Calculated properties

InGaAl2N4 in #160, -2.4% biaxial strain parallel to (0001) by DFT (r2SCAN) => volume 11.5 Å³ per atom
ZrScRh10 in #12, uniaxially strained by -1.5% along [100] by hybrid DFT (HSE06) => volume 14.4 Å³ per atom
ScY2Ga2N5 in #160 by MACE-MPA-0 (machine-learned potential) => volume 15.1 Å³ per atom
BaMg in #227 by DFT (LDA) => volume 32.7 Å³ per atom
MgHgZn2Se4 in #121 by SevenNet-0 (machine-learned potential) => volume 26.2 Å³ per atom
NbSnSSe3 in #156 by rVV10 => volume 23.7 Å³ per atom
RbAlO2 (rubidium aluminate) in #122 by DFT (r2SCAN) => volume 15.5 Å³ per atom [observed: RbAlO2 (Fd-3m): volume 15.47 Å³/atom (diffraction)]
MgAgZn in #107 by PET-OMAD-S (machine-learned potential) => volume 16.5 Å³ per atom
VRh in Pm-3m by optPBE-vdW => volume 14.2 Å³ per atom [observed: VRh (P4/mmm): volume 13.58 Å³/atom (diffraction)]
Mg2Pb3 in R-3m by AM05 => volume 27.3 Å³ per atom
1T-manganese dioxide in #164 by BEEF-vdW => volume 11.5 Å³ per atom [observed: MnO2 (P42/mnm): volume 9.26 Å³/atom (diffraction)]
Li2InGaTe4 in #121 by OFR2 => volume 30.3 Å³ per atom
Cu2Al3 in #164, uniaxially strained by -1% along [11-20] by PET-MAD-S 1.6 (machine-learned potential) => volume 14.5 Å³ per atom
Y3Mg in #221 by OFR2 => volume 29.5 Å³ per atom
CoPtNi2GeSi in #99 by DFT (PBEsol) => volume 12.2 Å³ per atom
ordered Ba0.5Sr0.5Ni2 in #71 by DFT (r2SCAN) => volume 20.7 Å³ per atom
ScCu5 in #216 by hybrid DFT (HSE06) => volume 13.7 Å³ per atom
CdZn5Te6 in #115 by AM05 => volume 30.2 Å³ per atom
ScAgSeTe in R-3m, at 1 GPa by r2SCAN+SOC => volume 24.5 Å³ per atom
CoNiCuSn2 in #156, +1% biaxial strain parallel to (11-20) by CHGNet 0.3.0 (machine-learned potential) => volume 16.2 Å³ per atom
PtIn2 in #225, -2.4% biaxial strain parallel to (111) by DFT (PBEsol) => volume 21.2 Å³ per atom [observed: unstrained PtIn2 (Fm-3m): volume 21.37 Å³/atom (diffraction)]
Ca4Cd in P-1 by DFT (r2SCAN) => volume 37.1 Å³ per atom
Ba2HgO2Br2 in #12 by hybrid DFT (HSE06) => volume 26.8 Å³ per atom
GeSe (germanium selenide) in #2 by DFT (LDA) => volume 25.2 Å³ per atom [observed: GeSe (Pnma): volume 22.57 Å³/atom (diffraction)]